r2SCAN+D4 gives AsClF6 [P1] an energy of formation of -1.77 eV per atom.
HSE06+D3 predicts that demicheleite-(Cl) (BiClS) has an energy of formation of -0.76 eV per atom. Experimentally, it has a formation enthalpy of -207.5 kJ/mol (powder, 298 K, decomposition pressure measurements).
DFT-PBE gives BaI$_{3}$Tl [R3c] an energy of formation of -1.35 eV per atom.
DFT (r2SCAN) gives KPdRb [F$\bar{4}$3m] an energy of formation of 0.10 eV per atom.